Computed values

As7 P5 Ru3 [P1], uniaxially strained by +3% along [010] by DFT (PBEsol) (remark: doubtful) -> total (electronic + ionic) dielectric constant 26.5
C2 S1 Ti4 Zn1 [P-6m2], in the V4ZnC2S lattice by hybrid DFT (HSE06) -> mean density of states in a window of roughly ±0.2 eV centred on E_F 0.309 states/eV per atom
Al1 As1 B1 N1 [R3m] by rev-vdW-DF2 (remark: doubtful: it includes the strain energy of another functional's geometry) -> formation enthalpy -0.25 eV/atom
Pt2 S4 Se2 Zr1 [Cm] by r2SCAN+rVV10 (remark: doubtful: the cells may differ in a second way, such as a distortion that only some of them made, so their differences needn't come from the stated change) -> m_e* 0.75 m₀
LiCu2VSe4 [P-42m] by HISS+SOC (remark: doubtful) -> directionally averaged hole effective mass (harmonic mean) 0.622 m₀
N1 O2 [Im-3], 3 GPa by r2SCAN+D3(BJ) -> volume per atom 10.9 Å³/atom [lab value: N1 O2 (Im-3) at ambient pressure: volume = 12.94 Å³/atom (100 K, diffraction)]
CsKNb2O6 [R3m] by hybrid DFT (HSE06) -> volume per atom 14.1 Å³/atom
Ir2 V1 Zn1 [P4/mmm], (001) in-plane biaxial strain of +2% by hybrid DFT (HSE06) -> mean density of states in a window of roughly ±0.2 eV centred on E_F 0.451 states/eV per atom, mean Fermi speed 5.860 10⁵ m/s, average in-plane normal stress (+ tensile, − compressive) 6.306 GPa
Ag1 Sn1 Zr1 [P6_3mc] by LAK -> mean density of states in a window of roughly ±0.2 eV centred on E_F 0.314 states/eV per atom
VCl2 [C2/m] by PBEsol+DMFT -> largest persistent d-electron local moment in the paramagnet 2.964 μ_B, instantaneous d-shell moment (maximum over sites) 3.044 μ_B
Cu3 Ga2 Zn1 [P4/mmm] by DFT (r2SCAN) -> formation enthalpy -0.03 eV/atom
Al1 Gd1 O3 [R-3c] by DFT (r2SCAN) (remark: without LO-TO splitting) -> ω_max(Γ) 775 cm^-1
ordered GaSb0.75P0.25 [P-43m], uniaxially strained by -1.5% along [111] by DFT (PBEsol) -> mean density of states in a window of roughly ±0.2 eV centred on E_F 0.032 states/eV per atom, strain-induced change in total energy 1.854 meV per atom, stress along the uniaxial loading direction (positive for tension) -1.527 GPa
Sr2CdC3N6 [C2/m] by DFT (PBEsol) -> volume per atom 15.5 Å³/atom
ordered CdS0.6Se0.4 [I-4m2], uniaxially strained by +1% along [001] by DFT (PBEsol) -> lowest zone-centre optic mode frequency (negative when imaginary) 35.36 cm^-1
Ag2 O5 Se2 Sr3 Y2 [I4/mmm] by TASK -> calculated band-gap energy 2.34 eV